Calculated properties

tetragonal Fr5HF4 (I4/m, #87) was studied in DD-r²SCANH+SOC, where its computed band gap equals 5.48 eV. Within LAK, tetragonal magnesium cadmium oxide MgCd3O4 (I4/mmm, #139) is found to have a computed band gap of 0.71 eV. Pb3Nb2O8 (R-3m) (on the lattice of Ba3Nb2O8) was studied in HSE06, where its lowest optical phonon at the zone centre (negative if imaginary) equals -53.34 cm⁻¹. monoclinic InAl2PAs2 (Cm, #8) was studied in PET-OMat-S (machine-learned potential), where its shear modulus (Hill average) equals 35.77 GPa, its Young's modulus (Hill average) equals 90.54 GPa, its Poisson's ratio (Hill average) equals 0.266, its Vickers hardness (empirical estimate) equals 5.402 GPa, its longitudinal speed of sound in a polycrystal equals 5.308 km/s and its transverse speed of sound in a polycrystal equals 2.999 km/s. GeSi2 (I41/amd) was studied in GFN1-xTB (tight binding), where its computed band gap equals 0.16 eV. Within PBEsol, monoclinic lanthanum gallium oxide LaGa3O6 (Pc, #7) is found to have a volume of 10.9 Å³/atom. Within HSE06, tetragonal Mo2RuIr5Al4 intermetallic (I4/mmm, #139) (-0.8% strain applied along the [100] axis) is found to have a density of states within about 0.4 eV of the Fermi level of 0.206 states/eV per atom, an energy relative to the unstrained cell of 1.089 meV/atom and a uniaxial stress, positive in tension of -3.225 GPa. orthorhombic francium bismuth phosphide Fr2BiP2 (Fmmm, #69) was studied in HSE06, where its density equals 5.391 g/cm³, its mean distance to the nearest neighbour equals 2.942 Å, its lattice constant a equals 10.36 Å, its lattice constant b equals 10.80 Å, its lattice constant c equals 15.78 Å and its mean distance from Bi to its 2 nearest neighbours equals 2.576 Å. tetragonal ScCo3Al2 intermetallic (P4/mmm, #123) was studied in r²SCAN+rVV10, where its volume equals 12.3 Å³/atom. cubic Ta2WIr intermetallic (Fm-3m, #225) was studied in HSE06 (remark: without LO-TO splitting), where its highest zone-center phonon frequency equals 195 cm-1. Within MACE-MPA-0 (machine-learned potential), trigonal BaBiAsO6 (P312, #149) is found to have a volume of 16.2 Å³/atom. As measured, PdIn (B2, Pm-3m) has a band gap of 0 eV (a metal, no gap). hexagonal PdIn intermetallic (P6/mmm, #191) was studied in HSEsol, where its computed band gap equals 0.00 eV. Within r²SCAN, orthorhombic Rh3NiGa2 intermetallic (Cmmm, #65) is found to have a net magnetic moment of 0.31 μB/atom. WRuCu2 (Amm2) was studied in r²SCAN+SOC, where its formation energy equals 0.24 eV/atom. Experiment gives unstrained YN (Fm-3m) a smallest direct gap of 1.45 eV (powder, optical absorption edge). Within M08-HX, rock-salt YN (Fm-3m, #225) (+2.4% shear, axes [001] and [110]) is found to have a computed smallest direct gap of 3.877 eV. trigonal Mg3Cu3S4Te2 (P3m1, #156) was studied in r²SCAN+SOC, where its formation energy equals -0.64 eV/atom. hexagonal tantalum nickel germanide TaNiGe (P6_3mc, #186) was studied in PBEsol, where its resistivity times mean free path, ρλ (in the basal plane) equals 73.96 10⁻¹⁶ Ω m², its resistivity times mean free path, ρλ (along c) equals 9.132 10⁻¹⁶ Ω m², its Poisson's ratio (Hill average) equals 0.287, its longitudinal speed of sound in a polycrystal equals 5.048 km/s, its transverse speed of sound in a polycrystal equals 2.759 km/s and its elastic Debye temperature equals 379.1 K. Within SevenNet-0 (machine-learned potential), hexagonal Ba3La intermetallic (P-6m2, #187) is found to have a formation energy of 0.08 eV/atom. Within r²SCAN, tetragonal CaSiO2S (P4mm, #99) is found to have a formation energy of -2.44 eV/atom. Within r²SCAN+rVV10+SOC, hexagonal molybdenum aluminum carbide Mo2Al2C (P6_3/mmc, #194) is found to have a volume of 14.4 Å³/atom. orthorhombic bismuth gallium oxide BiGaO3 (Pcca, #54) (+1.2% strain applied along the [001] axis) was studied in r²SCAN+D4 (remark: without LO-TO splitting), where its highest zone-center phonon frequency equals 744 cm-1. Within HSE12s, KInSe (Cmcm) (remark: without LO-TO splitting) is found to have a highest zone-center phonon frequency of 162 cm-1. monoclinic Mg3ZnS3Te (Pm, #6) was studied in rMS-RPBEl (remark: doubtful: the cell isn't fully relaxed), where its computed smallest direct gap equals 2.511 eV. tetragonal HfTiAg intermetallic (P4/nmm, #129) was studied in PBEsol, where its lowest optical phonon at the zone centre (negative if imaginary) equals 74.80 cm⁻¹.